According to r²SCAN, a Sb dopant on a Se site (site 2 of 2) in SnSSe [R3m, no. 160] (1 in 8) has a unit-cell edge length a of 7.554 angstrom, a c of 18.86 angstrom, a mean distance between the dopant and its 3 nearest neighbours of 2.951 angstrom and a per-atom volume change ΔV/V_0 of 0.809 %.
According to GGA-PBEsol, MnIrCoPb [Imm2, no. 44] has a unit-cell edge length a of 4.385 angstrom, a b-axis lattice constant of 4.390 angstrom, a c of 6.221 angstrom, a density ρ of 14.23 g/cc, a mean nearest-neighbour distance of 2.688 angstrom and a mean Pb–neighbor distance (8 nearest neighbors) of 2.689 angstrom.
At the r²SCAN level, WMo [P4/nmm, no. 129] shows a unit-cell edge length a of 4.469 angstrom, a c of 6.318 angstrom, a density ρ of 14.72 g/cc, a mean nearest-neighbour distance of 2.734 angstrom and a min. internuclear distance of 2.732 angstrom.
According to HSE, a Ge dopant on a Sn site in Sr₂SnF₈ [C2/m, no. 12] (1 in 4) has a unit-cell edge length a of 10.12 angstrom, a b-axis lattice constant of 7.667 angstrom, a c of 4.737 angstrom, a mean distance between the dopant and its 6 nearest neighbours of 1.809 angstrom and a per-atom volume change ΔV/V_0 of -1.553 %.
At the r²SCAN level, a Bi dopant on a Pb site (8-fold site) in Th₅Pb₄ [P6₃/mcm, no. 193] (1 in 16) shows a unit-cell edge length a of 9.828 angstrom, a c of 6.654 angstrom, a mean distance between the dopant and its 8 nearest neighbours of 3.259 angstrom and a per-atom volume change ΔV/V_0 of 0.035 %.
According to r²SCAN, a Sb dopant on a Sn site in Mg₃Au₄Sn [Im-3m, no. 229] (1 in 4) has a unit-cell edge length a of 6.669 angstrom, a mean distance between the dopant and its 8 nearest neighbours of 2.930 angstrom and a per-atom volume change ΔV/V_0 of 0.686 %.
At the r²SCAN level, a C dopant on a N site (site 1 of 4) in TiNbW₄N₆ [Pmm2, no. 25] (1 in 12) shows a unit-cell edge length a of 2.885 angstrom, a b-axis lattice constant of 8.525 angstrom, a c of 4.992 angstrom, a mean distance between the dopant and its 6 nearest neighbours of 2.179 angstrom and a per-atom volume change ΔV/V_0 of 0.337 %.
According to r2SCAN+D3(BJ), a Te dopant on a Br site in Sc₂S₂BrI [Pmm2, no. 25] (1 in 4) has a unit-cell edge length a of 3.848 angstrom, a b-axis lattice constant of 5.078 angstrom, a c of 8.477 angstrom, a mean distance between the dopant and its 2 nearest neighbours of 2.907 angstrom and a per-atom volume change ΔV/V_0 of 0.674 %.
At the r²SCAN level, CdHgSTe [I212121] shows a unit-cell edge length a of 6.249 angstrom, a b-axis lattice constant of 6.259 angstrom and a c of 12.39 angstrom.
According to r²SCAN, Co₂AgCu [R3m, no. 160] has a unit-cell edge length a of 2.616 angstrom, a c of 25.68 angstrom, a density ρ of 9.465 g/cc, a mean nearest-neighbour distance of 2.492 angstrom and a min. internuclear distance of 2.404 angstrom.
At the r²SCAN level, a B dopant on a Si site in Bi₄Si₃O₁₂ [I-43d, no. 220] (1 in 6) shows a unit-cell edge length a of 10.21 angstrom, a mean distance between the dopant and its 4 nearest neighbours of 1.489 angstrom and a per-atom volume change ΔV/V_0 of -2.771 %.
At the r²SCAN level, Sn substituting for Ge (4-fold site) in La2Au4GaGe3 [C222] (1 in 9) shows a unit-cell edge length a of 6.285 angstrom, a b-axis lattice constant of 6.291 angstrom, a c of 10.73 angstrom, a mean distance between the dopant and its 4 nearest neighbours of 2.728 angstrom and a per-atom volume change ΔV/V_0 of 1.278 %.
According to r²SCAN, a Pt dopant on an Au site in AuCu₃Al₂ [C2/c, no. 15] (1 in 8) has a unit-cell edge length a of 5.267 angstrom, a b-axis lattice constant of 5.267 angstrom, a c of 11.86 angstrom, a mean distance between the dopant and its 12 nearest neighbours of 2.654 angstrom and a per-atom volume change ΔV/V_0 of -0.336 %.
At the GGA-PBEsol level, an Au dopant on a Ni site (site 3 of 4) in Hf₂Ni₉Al [P4/mmm, no. 123] (1 in 36) shows a unit-cell edge length a of 3.673 angstrom, a c of 10.74 angstrom, a mean distance between the dopant and its 12 nearest neighbours of 2.660 angstrom and a per-atom volume change ΔV/V_0 of 1.286 %.
According to GGA-PBEsol, Cs2RbFeF6 [Fm-3m] has a unit-cell edge length a of 9.184 angstrom.
According to GGA-PBEsol, a Cr dopant on a Si site (9-fold site) in Pt₂Si [P31m, no. 157] (1 in 9) has a unit-cell edge length a of 6.594 angstrom, a c of 3.456 angstrom, a mean distance between the dopant and its 9 nearest neighbours of 2.565 angstrom and a per-atom volume change ΔV/V_0 of 0.622 %.
At the r²SCAN level, a Cu dopant on a Pd site in Nb₂Pd [P4/nmm, no. 129] (1 in 8) shows a unit-cell edge length a of 3.299 angstrom, a c of 9.306 angstrom, a mean distance between the dopant and its 14 nearest neighbours of 2.925 angstrom and a per-atom volume change ΔV/V_0 of -0.704 %.
At the HSE level, Cs₂SrF₄ [I4/mmm, no. 139] shows a unit-cell edge length a of 4.765 angstrom and a c of 15.03 angstrom.
According to r2SCAN+D3(BJ), Hf₃SSe₃Te₂ [P3m1, no. 156] has a unit-cell edge length a of 3.793 angstrom and a c of 19.15 angstrom.
According to r²SCAN, Ba₂MgS₂I₂ [I4/mmm, no. 139] has a unit-cell edge length a of 5.012 angstrom and a c of 17.93 angstrom.
According to r²SCAN, Mg₂Ge [P31m, no. 157] has a unit-cell edge length a of 7.080 angstrom and a c of 4.121 angstrom.
According to GGA-PBEsol, Mg₁₄YMn [P-6m2, no. 187] has a unit-cell edge length a of 6.401 angstrom and a c of 10.14 angstrom.
At the r²SCAN level, a Pt dopant on a Pd site (next to 3 Al and 8 Mg) in Mg₄Pd₂GaAl [P-6m2, no. 187] (1 in 8) shows a unit-cell edge length a of 4.383 angstrom, a c of 8.623 angstrom, a mean distance between the dopant and its 11 nearest neighbours of 2.795 angstrom and a per-atom volume change ΔV/V_0 of -0.243 %.
According to r²SCAN, a W dopant on a Hf site in HfMnAu₄ [P4/mmm, no. 123] (1 in 4) has a unit-cell edge length a of 3.462 angstrom, a c of 8.738 angstrom, a mean distance between the dopant and its 10 nearest neighbours of 2.871 angstrom and a per-atom volume change ΔV/V_0 of -1.379 %.
At the r²SCAN level, Ag₂Ga [P-62m, no. 189] (remark: doubtful: the k-mesh, or the interpolation on it, may be too coarse) shows a unit-cell edge length a of 7.713 angstrom and a c of 2.928 angstrom.
According to r²SCAN, BaInAuGe₂ [I4mm, no. 107] has a unit-cell edge length a of 4.797 angstrom and a c of 10.72 angstrom.
At the HSE level, Y₂S₂Se [Immm, no. 71] shows a unit-cell edge length a of 4.030 angstrom, a b-axis lattice constant of 5.365 angstrom, a c of 12.78 angstrom, a density ρ of 3.859 g/cc, a mean nearest-neighbour distance of 2.746 angstrom and a min. internuclear distance of 2.715 angstrom.
At the r²SCAN level, Ga4Al2As5Sb [P1] shows a unit-cell edge length a of 4.055 angstrom, a b-axis lattice constant of 6.683 angstrom and a c of 10.72 angstrom.
At the r²SCAN level, a Ge dopant on an As site (site 1 of 2) in Al₈P₃As₂Sb₃ [Cm, no. 8] (1 in 4) shows a unit-cell edge length a of 27.08 angstrom, a b-axis lattice constant of 4.046 angstrom, a c of 7.117 angstrom, a mean distance between the dopant and its 4 nearest neighbours of 2.440 angstrom and a per-atom volume change ΔV/V_0 of 0.078 %.
At the r²SCAN level, In substituting for Pt in Ba4PtO6 [R-3c] (1 in 4) shows a unit-cell edge length a of 10.29 angstrom, a c of 12.74 angstrom, a mean distance between the dopant and its 6 nearest neighbours of 2.242 angstrom and a per-atom volume change ΔV/V_0 of 1.182 %.
According to GGA-PBEsol, L10 FePt has a unit-cell edge length a of 2.684 angstrom, a c of 3.717 angstrom, a density ρ of 15.56 g/cc, a mean nearest-neighbour distance of 2.656 angstrom and a mean Pt–neighbor distance (12 nearest neighbors) of 2.665 angstrom. When it is measured, a = 2.724, c = 3.72 Å (X-ray diffraction). When FePt (tetraferroplatinum, P4/mmm) is measured, the density is 15.07 g/cm³.
According to GGA-PBEsol, Fe13Si3 [Pm-3m] has a unit-cell edge length a of 5.541 angstrom.